Calculated properties

RhAg3Cu4 in P2/m, +2.4% biaxial strain in the (001) plane, other dimensions held by PBEsol → density of states N(E) averaged over approximately EF ± 0.2 eV 0.504 states/eV per atom, strain energy 16.75 meV per atom, average in-plane stress (tensile positive) 7.509 GPa
hexagonal Ti4GeC2P in P-6m2 by PET-MAD-S 1.6 (machine-learned potential) → G_VRH 107.4 GPa, VRH Young's modulus 261.5 GPa, second-order elastic constant C11 271.0 GPa, second-order elastic constant C12 87.06 GPa, second-order elastic constant C13 104.5 GPa, second-order elastic constant C33 252.8 GPa
SnMo3Se6Te2 in P3m1, at 4.5 GPa by rev-vdW-DF2 → volume 20.9 Å³/atom
triclinic C16H10ZnN4O2 in P-1, under 4 GPa pressure by HSE06+D3 → cell length a 3.491 Å, b-axis length 8.222 Å, lattice parameter c 10.18 Å, density 2.096 g/cm³, average nearest-neighbor distance ⟨dNN⟩ 1.194 Å, shortest O–neighbor distance in the first coordination shell 1.289 Å
RhCo3Ni2Cu6 in I4/mmm by HISS → calculated band-gap energy 0.00 eV
trigonal WHfSSe2Te in P3m1 by rev-vdW-DF2 → E_form -0.79 eV/atom
cubic AgBSi4N4 in P-43m by PET-OMAD-S (machine-learned potential) → volume 27.7 Å³/atom
triclinic C14H12O8S4 in P-1, -0.5% uniaxial strain parallel to [001] by rVV10 (remark: doubtful: the cell isn't fully relaxed) → me* 3.12 m_0
trigonal HfZr3P4 (hafnium zirconium phosphide) in P3m1 by PET-OMat-S (machine-learned potential) → lowest zone-center optical phonon frequency (negative if imaginary) 54.53 cm^-1
orthorhombic intermetallic Hf3Sc3Rh4In6 in Amm2 by r2SCAN → E_form -0.71 eV/atom
orthorhombic Mg2Cd3SeSTe3 in C2221 by r2SCAN → E_form -0.83 eV/atom
C14H18Au2Cl4N2 in C2/m, +1.5% biaxial strain in the (001) plane by HSE06+D3 → cell length a 17.88 Å, b-axis length 6.900 Å, lattice parameter c 8.128 Å, density 2.653 g/cm³, average nearest-neighbor distance ⟨dNN⟩ 1.301 Å, shortest Cl–neighbor distance in the first coordination shell 2.286 Å [experimental value: C14H18Au2Cl4N2 (C2/m): a = 17.773, b = 6.84, c = 8.373 Å (single crystal, 298 K, single-crystal X-ray diffraction, on the paper's own axes)]
trigonal LiGaSTe in P3m1 by r2SCAN+rVV10 → density of states N(E) averaged over approximately EF ± 0.2 eV 0.294 states/eV per atom
tetragonal intermetallic RhCoAl2 in P4/mmm, P4/mmm configuration, 67% heteroatomic pairs by PET-OMat-S (machine-learned potential) → volume 12.6 Å³/atom
cubic intermetallic BaAg4Sn in F-43m by PBEsol → E_form -0.22 eV/atom
CB4Cl6O in R3m, +3% shear strain between [11-20] and [0001] by LDA → calculated band-gap energy 3.79 eV
orthorhombic HfSi2O6 in C222, under 5 GPa pressure by r2SCAN → cell length a 5.098 Å, b-axis length 9.600 Å, lattice parameter c 5.906 Å, density 3.800 g/cm³, average nearest-neighbor distance ⟨dNN⟩ 1.634 Å, ⟨d⟩ from the Hf site to its 4 NNs 1.912 Å
K2NiF4-type Ca2GeO4 in I4/mmm by HSE06 → cell length a 3.734 Å, lattice parameter c 11.72 Å, density 4.406 g/cm³, average nearest-neighbor distance ⟨dNN⟩ 1.987 Å, shortest Ge–neighbor distance in the first coordination shell 1.867 Å, first-shell Ge bond distance (max.) 1.885 Å [experimental value: a = 3.7, c = 11.88 Å (K2NiF4 type, 298 K, X-ray powder diffraction), density 4.42 g/cm³ (K2NiF4 type, 298 K, X-ray density, X-ray powder diffraction)]
Mg5HgSTe5 in Pmm2 by MVS → me* 0.27 m_0
orthorhombic intermetallic MnFeSn in Pnma, -3.6% (001) biaxial strain by vdW-DF-cx → density of states N(E) averaged over approximately EF ± 0.4 eV 0.831 states/eV per atom, DOS spin polarization near EF -32.65 %, highest spin moment of any atom 2.502 μ_B
trigonal CdSnZnSe3 (cadmium tin zinc selenide) in P3m1 by PBEsol → calculated band-gap energy 0.00 eV
hexagonal intermetallic MnNi5 in P-62m by PBEsol → E_form -0.02 eV/atom
tetragonal AgSc4AlSe8 (silver scandium aluminum selenide) in P-42m, -2.4% uniaxial strain parallel to [100] by HSE06 → calculated min. direct gap 2.556 eV, strain energy 1.054 meV per atom, stress along the uniaxial loading direction (positive for tension) -0.350 GPa
tetragonal Ge3C2 in I-4m2 by r2SCAN (remark: doubtful) → density of states N(E) averaged over approximately EF ± 0.2 eV 0.308 states/eV per atom
triclinic BaSi7P10 in P1 by r2SCAN → volume 20.6 Å³/atom
rhombohedral In2Al5P6As in R3m, +0.75% (11-20) biaxial strain by PBEsol → volume 22.4 Å³/atom
tetragonal BaCa2AlO4F in I4/mcm by SevenNet-0 (machine-learned potential) → E_form -3.13 eV/atom
rhombohedral Ca2Sc3GaB4O14 in R3 by PBEsol → calculated min. direct gap 4.650 eV
cubic KBaP (potassium barium phosphide) in F-43m, (110) biaxial strain, ε∥ = +2.4%, ε⊥ = 0 by AK13 → calculated band-gap energy 3.23 eV
monoclinic YP5 (yttrium phosphide) in P21/m, +3% uniaxial strain parallel to [100] by PBEsol → strain energy 4.558 meV per atom, stress along the uniaxial loading direction (positive for tension) 2.555 GPa
rhombohedral Cd2SSe in R-3m, under +4.5% shear between [1-100] and [11-20] by PBEsol → strain energy 4.049 meV per atom, shear stress component 1.432 GPa
Co4Ge in C2/c by HSE06 → calculated band-gap energy 0.00 eV